Calculated properties

Compound	Space group	Case	expt.	Theory	Energy of formation [eV/atom]
cubic Mn2FeCo3Si2 (manganese iron cobalt silicide)	Pn-3m	-	-	r2SCAN	-0.39
hexagonal Re5CN	P-6m2	-	-	r2SCAN	-0.08
tetragonal FeNi6Al intermetallic	P4/mmm	-	-	r2SCAN	-0.28
monoclinic Mg3Mo3O8 (magnesium molybdenum oxide)	P2_1	-	-	r2SCAN+U	-2.42
HfMo2O8	Pmn21	-	-	r2SCAN	-2.55
tetragonal Ti10CsGe10Sb10	I4/mmm	-	-	r2SCAN+rVV10	-0.48
orthorhombic K24Ir8O33 (potassium iridium oxide)	Amm2	-	-	r2SCAN	-1.38
triclinic Cu3GaAl8O15 (copper gallium aluminum oxide)	P1	-	-	r2SCAN	-2.70
GaAl(BO3)2	P2/c	-	-	r2SCAN	-2.64
monoclinic FeO (iron monoxide)	C2/c	-	FeO (Fm-3m): formation enthalpy -272 kJ/mol (powder, tabulated thermochemical value)	r2SCAN+U	-1.43
NaBi3O8	C2/m	-	-	r2SCAN+rVV10	-1.05
ScTaO4	P21/c	-	-	r2SCAN	-3.46
monoclinic Si4B4O7N4H2	C2	-	-	r2SCAN	-2.02
orthorhombic Ba2CuO3 (barium copper oxide)	Immm	-	-	r2SCAN+rVV10	-2.25
MnFe3Al4	Im-3m	no spin	-	r2SCAN	0.00
Ti2Co3Ga	P-3m1	-	-	r2SCAN	-0.47
monoclinic Sc3Ti3N5 (scandium titanium nitride)	Cm	-	-	r2SCAN	-1.91
La4Ga2O9	P21/c	-	-	HSE06	-3.08
zircon-type ScAsO4	I41/amd	-	-	r2SCAN	-2.47
monoclinic LaZn3As3 (lanthanum zinc arsenide)	Cm	-	-	r2SCAN	-0.69
monoclinic NiSnF8 (nickel tin fluoride)	C2/m	-	-	r2SCAN+rVV10	-2.10
orthorhombic MgCuP (magnesium copper phosphide)	Pnma	-	-	r2SCAN+rVV10	-0.52
rhombohedral Sr3LuB3O9	R-3	-	-	HSE06	-3.04
orthorhombic VRu3Ir2 intermetallic	Cmcm	-	-	r2SCAN	-0.29